Computed values

1. Ag₃RuO₃F₃ (space group R3), 99Ru Mössbauer spectrum: r2SCAN meta-GGA Ru Mössbauer shift δ (w.r.t. Ru metal) 0.12 mm/s, quadrupolar coupling constant at the Ru nucleus -0.38 mm/s, electric field gradient (EFG) V_zz at ruthenium nuclei -4.89 ×10²¹ V/m², electric field gradient asymmetry η at the ruthenium nucleus 0.00
2. Nb4Co5Sb5 (space group I-4): r2SCAN meta-GGA bulk-to-shear modulus ratio 1.83, longitudinal sound velocity v_L 5.62 km s⁻¹, transverse sound velocity 3.16 km s⁻¹, Debye velocity 3.52 km s⁻¹, Debye characteristic temperature 398 K, κ_L,min 0.96 W/m·K [expt.: Nb0.8CoSb (alloy, F-43m): mean speed of sound 3.312 km/s (98% dense, 295 K, normal and shear ultrasonic measurements), Debye temperature 385 K (98% dense, from elastic constants, tabulated with the ultrasonic sound velocity)]
3. iodyl disulfate (space group Pna2₁): r2SCAN+rVV10 mean Bader charge on sulfur atoms 3.97 e, mean Bader charge on iodine atoms 2.75 e, mean Bader charge on oxygen atoms -1.22 e
4. NdV₂O₆(IO₃) (space group Pbcm): r2SCAN meta-GGA (remark: 4f levels left out) calculated E_g^dir 2.82 eV, calculated SOC-corrected band gap 2.78 eV, calculated minimum vertical band gap in the presence of SOC 2.82 eV